Computed values

YCu3S3 (space group No. 148) | r2SCAN meta-GGA | elastic stiffness constant C11: 145 GPa | elastic stiffness constant C12: 56.1 GPa | elastic stiffness constant C13: 49.3 GPa | elastic stiffness constant C33: 154 GPa | elastic stiffness constant C44: 30.1 GPa | elastic stiffness constant C14: 1.2 GPa
Zn2Ga9Al (space group No. 123) | r2SCAN meta-GGA | mean Zn Bader volume: 16.4 Å³ | mean Ga Bader volume: 18.0 Å³ | mean Al Bader volume: 14.8 Å³
Y4BS3 (space group No. 65) | r2SCAN meta-GGA | interband contribution to ε_2 at 0.5 eV: 5.8 | interband contribution to ε_2 at 0.75 eV: 7.4 | interband contribution to ε_2 at 1 eV: 11 | interband contribution to ε_2 at 1.25 eV: 13 | interband contribution to ε_2 at 1.5 eV: 10 | interband contribution to ε_2 at 2 eV: 7.0
LaAg10Zn2 (space group No. 69) | r2SCAN meta-GGA | E_f: -0.11 eV/atom
Rb2H2Cl3F (space group Fmm2) | r2SCAN shifted to the HSE06 gap | index of refraction for a-polarized light (589 nm): 1.51 | index of refraction for b-polarized light (589 nm): 1.62 | n_c(589 nm): 1.54
Li3Ag3P2S8 (space group No. 1) | r2SCAN shifted to the HSE06 gap | refractive index at 589 nm nearly normal to the ac plane: 2.32 | refractive index at 589 nm in a direction 4° from the a axis: 2.38 | n_c(589 nm): 2.40
CuMgCl4 (space group No. 14) | r2SCAN+rVV10 | in-plane conduction-band effective mass: 28 m0 | density-of-states mass of conduction electrons: 16 m0 | CB effective density of states at 300 K: 1.6e+21 per cm³ | energy offset of the next same-spin conduction band: 0.00 eV | hole effective mass m_h*: 3.5 m0 | intralayer hole effective mass: 2.4 m0
Y2Rh3PtGe4 (space group No. 115) | r2SCAN meta-GGA | ε_1 at 633 nm: -4.3 | imaginary permittivity ε″ at 633 nm: 13
Rb2Mg2InCl7 (space group No. 139) | r2SCAN+rVV10 shifted to the HSE06 gap | direct optical absorption onset E_onset at 1 μm⁻¹: 5.13 eV | calculated optical absorption onset relative to E_g: 0.11 eV | direct optical absorption onset E_onset at 10 μm⁻¹: 5.35 eV | α_dir(589 nm): 0.00 per μm | ideal solar cell efficiency η (thickness L = 0.5 μm, direct absorption): 0.0 %
LiBiZnO4 (space group No. 74) | r2SCAN meta-GGA | electron occupation of the 2p subshell per oxygen atom: 5.1 | O 2p-band center vs. VBM (occupied states): -2.65 eV
C10H26Cl2N6NiO8 (space group P-1) | r2SCAN+rVV10 | average volume per atom: 8.9 Å3/atom; vs measured: volume = 9.46 Å³/atom (293 K, diffraction)
CsHoZnSe3 (space group Cmcm) | HSE06 hybrid DFT (remark: 4f levels left out) | calculated band gap: 3.03 eV